Calculated properties

Crystal & Space group & Functional & Result & experiment \\
\hline
niningerite (magnesium sulfide) & - & MACE-MPA-0+D3(BJ) (machine-learned potential) & VRH shear modulus G 60.70 GPa; Hill-averaged Young's modulus 147.8 GPa; second-order elastic constant C$_{11}$ 167.9 GPa; second-order elastic constant C$_{12}$ 46.95 GPa; second-order elastic constant C$_{44}$ 60.85 GPa; Poisson's ratio from the Hill-averaged bulk and shear moduli 0.218 & - \\
AuAg2Cd & P-3m1 & PET-MAD-S 1.6 (machine-learned potential) & VRH shear modulus G 23.18 GPa; Hill-averaged Young's modulus 64.05 GPa; second-order elastic constant C$_{11}$ 119.5 GPa; second-order elastic constant C$_{12}$ 80.31 GPa; second-order elastic constant C$_{13}$ 68.73 GPa; second-order elastic constant C$_{33}$ 138.8 GPa & - \\
elpasolite (dipotassium sodium hexafluoroaluminate) & - & CHGNet 0.3.0 (machine-learned potential) & VRH shear modulus G 23.50 GPa; Hill-averaged Young's modulus 59.51 GPa; second-order elastic constant C$_{11}$ 72.68 GPa; second-order elastic constant C$_{12}$ 27.26 GPa; second-order elastic constant C$_{44}$ 24.04 GPa; Poisson's ratio from the Hill-averaged bulk and shear moduli 0.266 & - \\
InAlSb$_{2}$ & P3m1, #156 & PBEsol & VRH shear modulus G 23.96 GPa; Hill-averaged Young's modulus 61.59 GPa; second-order elastic constant C$_{11}$ 83.05 GPa; second-order elastic constant C$_{12}$ 33.45 GPa; second-order elastic constant C$_{13}$ 25.14 GPa & - \\
B1 lead telluride & - & LDA & VRH shear modulus G 29.34 GPa; Hill-averaged Young's modulus 73.37 GPa; second-order elastic constant C$_{11}$ 137.8 GPa; second-order elastic constant C$_{12}$ 4.55 GPa; second-order elastic constant C$_{44}$ 15.69 GPa; Poisson's ratio from the Hill-averaged bulk and shear moduli 0.250 & shear modulus = 22.6 GPa, Young's modulus = 56.9 GPa, C11 = 108 GPa (NaCl structure, single crystal, 298 K, ultrasonic), C12 = 7 GPa (single crystal, 300 K), C44 = 13.22 GPa (single crystal, 300 K), Poisson's ratio = 0.256 (isotropic average of measured elastic constants) \\
Sc$_{4}$NiPd$_{3}$Sb$_{4}$ & P$\bar{4}$3m, #215 & PET-OMAD-S (machine-learned potential) & VRH shear modulus G 48.89 GPa; Hill-averaged Young's modulus 126.7 GPa; highest zone-center phonon frequency of the computed cell 238.6 cm-1; energy of mixing ΔE$_{mix}$ (reference states: ScNiSb and ScPdSb, both in space group F$\bar{4}$3m) 4.267 meV atom⁻¹; Poisson's ratio from the Hill-averaged bulk and shear moduli 0.296; longitudinal sound velocity v$_{l}$ (polycrystalline) 4.850 km s⁻¹ & - \\
Hf3TiNi4Sn4 & P-43m & PET-OMAD-S (machine-learned potential) & VRH shear modulus G 69.44 GPa; Hill-averaged Young's modulus 175.0 GPa; highest zone-center phonon frequency of the computed cell 239.4 cm-1; energy of mixing ΔE$_{mix}$ (reference states: HfNiSn and TiNiSn, both in space group F$\bar{4}$3m) 6.544 meV atom⁻¹; Poisson's ratio from the Hill-averaged bulk and shear moduli 0.260; longitudinal sound velocity v$_{l}$ (polycrystalline) 4.644 km s⁻¹ & - \\
CsCl-type AlRu & - & SevenNet-0 (machine-learned potential) & VRH shear modulus G 57.55 GPa; Hill-averaged Young's modulus 155.8 GPa; second-order elastic constant C$_{11}$ 241.2 GPa; second-order elastic constant C$_{12}$ 144.9 GPa; second-order elastic constant C$_{44}$ 64.84 GPa; Poisson's ratio from the Hill-averaged bulk and shear moduli 0.353 & shear modulus = 106 GPa (polycrystal, experimental column of Table 8), Young's modulus = 267 GPa (B2), Poisson's ratio = 0.28 (polycrystal, experimental column of Table 8) \\